Compound; Space group; Functional; Atomic volume [Å^3/atom]; measured
HgZnCd4Se5Te; Cm; DFT (r2SCAN); 28.9; -
MgPt2Ga; Fm-3m; WC; 15.1; -
Pd (palladium); -; DFT (PBEsol); 14.5; volume = 14.71 Å³/atom (diffraction)
AgZnVO4; I-4; hybrid DFT (HSE06); 15.7; -
CdCu4Hf; F-43m; hybrid DFT (HSE06); 14.5; -
NaHSe (sodium hydrogen selenide); P4mm; PET-OMAD-S+D3(BJ) (machine-learned potential); 22.1; -
BiInCs2I6; R-3; hybrid DFT (HSE06); 50.3; -
Al4FeTi3; P4/mmm; MACE-MPA-0 (machine-learned potential); 15.1; -